MgTe [R-3m, No. 166], free-standing 2D crystal, 3 layers / TASK / calculated smallest direct gap: 4.403 eV; vs expt.: bulk MgTe (F-43m): band gap = 3.6 eV
ordered GaP0.8Sb0.2 [I-4, No. 82], (100) surface plane, 13.2 Å film / HSE12s+SOC / calculated smallest direct gap: 1.657 eV
CoPTe [P213], (001) surface, 5.8 Å film / DFT (r2SCAN) / calculated smallest direct gap: 0.308 eV
ordered GaP0.5As0.5 [R-3m, No. 166], (11-20) surface plane, 9.8 Å film / hybrid DFT (HSE06) / calculated smallest direct gap: 1.476 eV; vs expt.: GaP0.5As0.5 (alloy, F-43m): smallest direct gap = 2.04 eV (polycrystal, 1e+17 carriers per cm³, 300 K, electroreflectance)
La2NiZnO6 [R-3, No. 148] / DFT (LDA) / calculated smallest direct gap: 0.909 eV
KLiZnTe2 [C2/m], (110) surface, 8.3 Å film / hybrid DFT (HSE06) / calculated smallest direct gap: 2.837 eV
RbHgTlCl6 [P312, No. 149] / hybrid DFT (HSE06) / calculated smallest direct gap: 3.354 eV
ordered SnS0.2Se0.8 [C2/m, No. 12], (110) surface plane, 7.9 Å film / hybrid DFT (HSE06) / calculated smallest direct gap: 1.100 eV
ZrSHCl [R3m, No. 160] / rev-vdW-DF2 / calculated smallest direct gap: 2.194 eV
KLi2LuSb2 [P-3m1, No. 164], (11-20) surface plane, 4.6 Å film / hybrid DFT (HSE06) / calculated smallest direct gap: 1.516 eV
NaTl2AlF6 [Fm-3m, No. 225], (110) surface plane, 8.8 Å film / HSEsol+SOC / calculated smallest direct gap: 5.039 eV
geikielite (MgTiO3) [R-3], (10-11) surface, 8.3 Å film / DFT-PBEsol / calculated smallest direct gap: 3.452 eV; vs expt.: bulk MgTiO3 (geikielite, R-3): band gap = 3.7 eV